Task: estimate the PBEsol result for NbTa2Mo3C6 (P-3m1).
Answer: energy of formation -0.30 eV per atom

Task: estimate the PBEsol result for D022 Ni3Nb.
Answer: volume 11.9 Å³ per atom
In the lab, it shows a volume of 12.14 Å³/atom (diffraction).

Task: estimate the PBEsol result for Al2InAs3 (Imm2) (-3.6% biaxial strain in the (001) plane).
Answer: energy relative to the unstrained cell 20.61 meV/atom and mean in-plane stress, positive in tension -3.874 GPa

Q: What does PBEsol give for PtCs2Cl2Br2 (Pmm2) (-3% biaxial strain in the (001) plane)?
A: The lowest optical phonon at the zone centre (negative if imaginary) is 50.64 cm⁻¹, the mean electronic relative permittivity is 2.959 and the long-wavelength refractive index (mean over directions) is 1.720.